formula & symmetry & system & method & remark & result & observed \\
\hline
rock salt europium telluride & - & - & B3LYP & - & static dielectric constant ε0 13 & static permittivity = 6.9 \\
Heusler Pd2LiGe & - & - & r²SCAN+D4 & - & unit-cell parameter a 6.007 Å & a = 6.01 Å (Heusler (L2_1A type), X-ray diffraction) \\
pyrochlore Y2Ti2O7 & Fd-3m & - & PBEsol, harmonic, on the crystal relaxed again in that & without LO-TO splitting & highest-frequency Γ mode without LO–TO splitting 772 cm^-1 & - \\
Ba2GdInTe5 & Cmc21 & on the r2SCAN+rVV10 structure & r²SCAN+rVV10 with independent particles and HSE06's gap, where absorption reaches 1 per μm & - & calculated optical gap E_opt 1.51 eV & - \\
rock salt sodium fluoride & - & - & PET-MAD (a learned potential that was trained on r²SCAN), at its own relaxed structure and not DFT's & - & cell volume per atom 12 A^3/atom & volume = 12.44 Å³/atom (303 K, diffraction) \\
spinel iron chromium sulfide & Fd-3m & - & RPBE & - & m_spin(Fe) 3.08 μB; m_spin(Cr) 2.65 μB & ordered moment = 4.2 μB (for Fe, at 4.2 K, by neutron diffraction, on a powder), ordered moment = 2.9 μB (for Cr, at 4.2 K, by neutron diffraction, on a powder) \\
Ga3Nd3Ge2O10S3 & P-62c & - & revTPSS & - & unit-cell parameter a 10.085 Å; unit cell dimension c 7.366 Å & a = 10.016, c = 7.337 Å (hexagonal, single crystal) \\
cubic V4GaSe8 & - & - & OFR2 & - & m_spin(V) 1.18 μB & - \\
PbAlO4B & Pnma & - & revTPSS & - & aggregate shear modulus 48.7 GPa; aggregate Young's modulus 121 GPa; isotropic Poisson ratio ν 0.245; C11 78.1 GPa; C12 32.2 GPa; C13 82.6 GPa & - \\
A15 triniobium aluminide & Pm-3n & - & revPBE+D3 & - & P-wave velocity 5.65 km s⁻¹; speed of sound (shear) 2.51 km s⁻¹; Debye temperature 321 K & longitudinal speed of sound = 5.76 km/s (polycrystal, 300 K), Debye temperature = 290 K \\
AlB2-type manganese diboride & - & - & vdW-DF2 & - & P-wave velocity 8.51 km s⁻¹; speed of sound (shear) 5.08 km s⁻¹; Debye temperature 818 K & Debye temperature = 632 K (calorimetric, low-temperature specific heat) \\
CeTl2P2S7 & P2_1/c & - & rVV10 & - & unit-cell parameter a 9.122 Å; lattice parameter b 6.779 Å; unit cell dimension c 20.841 Å; interaxial angle β 107.37 degrees & - \\
sulvanite copper niobium selenide & - & - & vdW-DF2 & - & calculated Eg 1.3 eV & band gap = 2.14 eV (powder, optical absorption) \\
zinc blende indium phosphide & - & - & SCAN & - & P-wave velocity 4.95 km s⁻¹; speed of sound (shear) 2.73 km s⁻¹; Debye temperature 304 K & longitudinal speed of sound = 5.13 km/s (zincblende, 300 K), transverse speed of sound = 3.08 km/s, Debye temperature = 420 K (zincblende, 273 K, calorimetric) \\
magnesite (magnesium carbonate) & - & - & r²SCAN0 & - & calculated Eg 8.5 eV & - \\
Bi3FeMo2O12 & C2/c & - & r²SCAN+rVV10, with HSE06's ε∞ & - & static dielectric constant ε0 25 & - \\